Computed values

## Mn<sub>2</sub>NiSi<sub>6</sub> in Cmmm, No. 65
r2SCAN results
bulk modulus K: 149 GPa

## RbMn<sub>3</sub>AlO<sub>8</sub> in R-3m, No. 166
r2SCAN+rVV10 results
bulk modulus K: 64 GPa

## NiBe<sub>7</sub>B<sub>2</sub> in I4/mmm, No. 139, spin-restricted
r2SCAN results
bulk modulus K: 155 GPa

## CsLaO2 in P63/mmc
r2SCAN+rVV10 results
bulk modulus K: 74 GPa

## Hg<sub>3</sub>CrO<sub>6</sub> in P-1, No. 2, spin-restricted
r2SCAN+rVV10 results
bulk modulus K: 54 GPa

## TiWB2 in I41md
r2SCAN results
bulk modulus K: 295 GPa

## CrB-type NbB in Cmcm, No. 63
r2SCAN results
bulk modulus K: 273 GPa

## GdRhBi in Pnma
r2SCAN results
bulk modulus K: 103 GPa

## Y<sub>2</sub>Ni<sub>2</sub>Ir<sub>2</sub>P<sub>3</sub> in I-4m2, No. 119
r2SCAN results
bulk modulus K: 172 GPa

## NaBiAl2O6 in R3
r2SCAN results
bulk modulus K: 164 GPa

## Th<sub>3</sub>P<sub>4</sub> in I-43d, No. 220
r2SCAN results
bulk modulus K: 111 GPa
expt.: bulk modulus = 126 GPa

## Cr<sub>3</sub>Mn<sub>4</sub>C<sub>3</sub> in P6<sub>3</sub>mc, No. 186, spin-restricted
PBE results
bulk modulus K: 309 GPa

## Rb3CuAu2Bi2 in C2/m
r2SCAN+rVV10 results
bulk modulus K: 21 GPa

## BaIr<sub>2</sub>SnGe in P4/nmm, No. 129
r2SCAN results
bulk modulus K: 68 GPa

## CrTaO<sub>4</sub> in I4<sub>1</sub>md, No. 109
PBE results
bulk modulus K: 210 GPa
expt.: CrTaO4 (alloy, P42/mnm): bulk modulus = 181 GPa

## HfNbRh<sub>4</sub>B<sub>4</sub> in P1, No. 1
r2SCAN results
bulk modulus K: 257 GPa

## AgPaS<sub>3</sub> in Cmcm, No. 63
r2SCAN results
bulk modulus K: 76 GPa

## Ti<sub>2</sub>CF<sub>2</sub> in P-3m1, No. 164
r2SCAN+rVV10 results
bulk modulus K: 87 GPa

## BaMn(CO<sub>3</sub>)<sub>2</sub> in P6<sub>3</sub>/m, No. 176
r2SCAN+rVV10 results
bulk modulus K: 80 GPa

## SrTaCrB6 in Imm2
r2SCAN results
bulk modulus K: 189 GPa

## PbBeO<sub>3</sub> in R-3c, No. 167
r2SCAN results
bulk modulus K: 162 GPa

## Ba<sub>2</sub>GeSe<sub>4</sub> in P2<sub>1</sub>/m, No. 11
r2SCAN+rVV10 results
bulk modulus K: 31 GPa

## V3SiB4 in P-6m2
r2SCAN results
bulk modulus K: 252 GPa

## KSc(CO<sub>3</sub>)<sub>2</sub> in R-3m, No. 166
r2SCAN results
bulk modulus K: 56 GPa

## NbVGeC in P-3m1, No. 164
r2SCAN results
bulk modulus K: 195 GPa

## NaLi<sub>2</sub>NbO<sub>4</sub> in P2<sub>1</sub>/m, No. 11
r2SCAN results
bulk modulus K: 49 GPa

## La3B12O2 in I4/mmm
PBE results
bulk modulus K: 108 GPa

## EuZr<sub>4</sub>S<sub>5</sub> in P6<sub>3</sub>/mmc, No. 194
r2SCAN results
bulk modulus K: 124 GPa

## LaCoSiH in P4/nmm
r2SCAN results
bulk modulus K: 97 GPa

## SrHgPb in P6<sub>3</sub>mc, No. 186
r2SCAN results
bulk modulus K: 38 GPa

## CaNpAl<sub>4</sub> in F-43m, No. 216
r2SCAN results
bulk modulus K: 68 GPa

## Zr<sub>3</sub>Cu<sub>4</sub>Cd in P4/mmm, No. 123
r2SCAN results
bulk modulus K: 122 GPa